| crystal | space group | case | theory | result | observed |
|---|---|---|---|---|---|
| cubic nickel | Fm$\bar{3}$m | - | r2SCAN | density 9.248 g/cm³; mean distance to the nearest neighbour 2.461 Å; lattice constant a 3.480 Å; mean distance from the Ni site to its 12 nearest neighbours 2.461 Å | density = 8.9 g/cm³ (fibre), a = 3.52 Å (fcc, 298 K) |
| tetragonal Y$_{2}$Sc$_{4}$GaN$_{7}$ | I4mm | - | PBEsol | density 5.177 g/cm³; mean distance to the nearest neighbour 2.170 Å; lattice constant a 3.234 Å; lattice constant c 32.23 Å; mean distance from the Ga site to its 6 nearest neighbours 2.302 Å | - |
| monoclinic Pb$_{3}$Sn$_{2}$TiO$_{9}$ | Pm | - | r2SCAN | density 8.652 g/cm³; mean distance to the nearest neighbour 2.066 Å; lattice constant a 4.123 Å; lattice constant b 4.040 Å; lattice constant c 12.11 Å; β of the conventional cell 90.57 ° | - |
| krieselite (Al$_{2}$GeO$_{4}$F$_{2}$) | - | - | r2SCAN | density 4.164 g/cm³; mean distance to the nearest neighbour 1.781 Å; lattice constant a 8.987 Å; lattice constant b 8.529 Å; lattice constant c 4.757 Å; mean distance from the Al site to its 6 nearest neighbours 1.865 Å | a = 8.985, b = 8.521, c = 4.755 Å (302 K, diffraction, on the paper's own axes) |
| CoPdSi2 | P4mm | - | PBE | density 7.133 g/cm³; mean distance to the nearest neighbour 2.355 Å; lattice constant a 3.194 Å; lattice constant c 5.056 Å; mean distance from the Pd site to its 6 nearest neighbours 2.494 Å | - |
| tetragonal Ba$_{2}$MnTaO$_{6}$ | P4/mmm | - | PBE | density 7.348 g/cm³; mean distance to the nearest neighbour 2.159 Å; lattice constant a 4.043 Å; lattice constant c 8.388 Å; mean distance from the Mn site to its 6 nearest neighbours 2.086 Å | - |
| cubic In$_{4}$As$_{3}$N | P$\bar{4}$3m | - | PBEsol | density 5.918 g/cm³; mean distance to the nearest neighbour 2.386 Å; lattice constant a 5.808 Å; mean distance from the N site to its 4 nearest neighbours 2.248 Å | - |
| trigonal TiPt$_{2}$S$_{3}$Se$_{3}$ | P3m1 | - | rev-vdW-DF2 | density 7.126 g/cm³; mean distance to the nearest neighbour 2.473 Å; lattice constant a 3.595 Å; lattice constant c 16.05 Å; mean distance from the Ti site to its 6 nearest neighbours 2.572 Å | - |
| B1 zinc oxide | - | +3% (001) biaxial strain | PBE | density 6.458 g/cm³; mean distance to the nearest neighbour 2.096 Å; shortest distance from O to its first shell of neighbours 2.096 Å; longest distance from O to its first shell of neighbours 2.234 Å; strain normal to the (001) plane -3.377 % | unstrained ZnO (rock salt, Fm-3m): density = 6.91 g/cm³ |
| 4H-silicon carbide | P6$_{3}$mc | - | rev-vdW-DF2 | density 3.187 g/cm³; mean distance to the nearest neighbour 1.891 Å; lattice constant a 3.089 Å; lattice constant c 10.12 Å; shortest distance from Si to another atom 1.890 Å | density = 3.21 g/cm³ (mixed 4H and 6H, ceramic, sintered with 1.5 wt% C added, about 0.6 wt% O in powder), a = 3.08 Å (4H, may contain about 1 at% Al, X-ray diffraction) |
| cubic In$_{4}$AsN$_{3}$ | P$\bar{4}$3m | +0.75% [001] uniaxial strain | PBE | density 6.322 g/cm³; mean distance to the nearest neighbour 2.280 Å; shortest distance from As to its first shell of neighbours 2.519 Å; longest distance from As to its first shell of neighbours 2.519 Å; mean transverse strain -0.309 % | - |
| Ba2YNbO6 | Fm-3m | -1.5% biaxial strain in the (110) plane | PBE | density 6.082 g/cm³; mean distance to the nearest neighbour 2.209 Å; shortest distance from Ba to its first shell of neighbours 2.960 Å; longest distance from Ba to its first shell of neighbours 3.043 Å; strain normal to the (110) plane 1.125 % | unstrained Ba2YNbO6 (Fm-3m): density = 6.11 g/cm³ |
| trigonal Sn$_{3}$C$_{2}$Ge | P3m1 | - | r2SCAN | density 6.108 g/cm³; mean distance to the nearest neighbour 2.317 Å; lattice constant a 3.603 Å; lattice constant c 21.90 Å; mean distance from the Sn site to its first shell of neighbours 2.349 Å | - |
| rhombohedral GeSc$_{2}$SeTe$_{3}$ | R3m | - | rev-vdW-DF2 | density 5.284 g/cm³; mean distance to the nearest neighbour 2.789 Å; lattice constant a 4.020 Å; lattice constant c 42.05 Å; mean distance from the Sc site to its 6 nearest neighbours 2.876 Å | - |
| Cs2AgBiBr6 | Fm-3m | -0.8% biaxial strain in the (001) plane | PBEsol | density 5.089 g/cm³; mean distance to the nearest neighbour 2.984 Å; shortest distance from Cs to its first shell of neighbours 3.924 Å; longest distance from Cs to its first shell of neighbours 3.952 Å; strain normal to the (001) plane 0.601 % | - |
| rhombohedral Rb$_{2}$Cs$_{2}$PI | R$\bar{3}$m | - | PBE | density 2.932 g/cm³; mean distance to the nearest neighbour 3.556 Å; lattice constant a 6.104 Å; lattice constant c 31.32 Å; mean distance from the I site to its 8 nearest neighbours 4.112 Å | - |